PBE+D3(BJ) gives a sheet of WMoSe4 (Pmmn) (1 layer) an ionization potential of 5.18 eV. PBEsol predicts that a neutral Sn vacancy in LiLaSnP2 (Pmmm) (30-atom cell) has a density of states within about 0.4 eV of the Fermi energy of 0.317 states/eV per atom. MACE-MPA-0 (machine-learned potential) predicts that a neutral manganese vacancy (next to 4 Co and 4 Fe) in tetragonal CoFe$_2$Mn$_2$ (I4mm) (25-atom simulation cell, with respect to the elemental phases) has a defect formation enthalpy ΔH$_f$ of 1.85 eV. r2SCAN+D3(BJ) predicts that a neutral antimony vacancy in paraelectric ISSb (Pnma) (calculated in a cell of 24 atoms) has a calculated largest eigenvalue gap in the neighborhood of the Fermi level of 1.607 eV and a calculated electronic gap between occupied and empty levels of 0.000 eV. In the lab, undoped ISSb (paraelectric, Pnma) shows an optical gap of 1.95 eV (300 K, optical absorption edge). r2SCAN gives a neutral mercury vacancy in tetragonal Ba$_2$CuHgS$_4$ (P4/mmm) (calculated in a cell of 32 atoms) (remark: doubtful) a density of states within about 0.4 eV of the Fermi energy of 0.309 states/eV per atom. r2SCAN predicts that Se substituting for N in AlN (F-43m) (1 in 27) (remark: doubtful) has a M$_{tot}$ per cell of 0.407 μ_B and a maximum atom-resolved spin moment of 0.002 μ_B. WC gives orthorhombic CuLi$_2$O$_2$ (Immm) (remark: doubtful) a maximum atom-resolved spin moment of 0.000 μ_B. When it is measured, the ordered moment is 0.96 μB (orthorhombic Immm, for Cu, powder neutron diffraction). r2SCAN gives N substituting for O in geikielite (MgTiO3) (R-3) (16.7% N) a M$_{tot}$ per cell of 1 μ_B and a maximum atom-resolved spin moment of 0.571 μ_B. PBEsol predicts that the CdI2-type PdTe$_2$(11$\bar{2}$0) surface (10.1 Å thick) has a mean nearest-neighbor separation of 2.606 angstrom, a film thickness (nucleus to nucleus) of 7.781 angstrom and a smallest interatomic separation of 2.587 angstrom. LDA predicts that the orthorhombic As$_3$Ga$_2$In(100) surface (Imm2) (8.1 Å thick) has a surface energy per unit area of 0.72 J/m^2. PBEsol gives the 2H-GaP(11$\bar{2}$0) surface (7.8 Å thick) a conduction band minimum below the vacuum level of 3.90 eV. In the lab, GaP (F-43m) shows an electron affinity of 4 eV (300 K). r2SCAN+rVV10 predicts that a (0001) film of RhPd2 (about 14 Å thick ({111} on the underlying cubic axes), with Pt for the outermost Pd) has a magnetic moment of 0.76 μB per atom.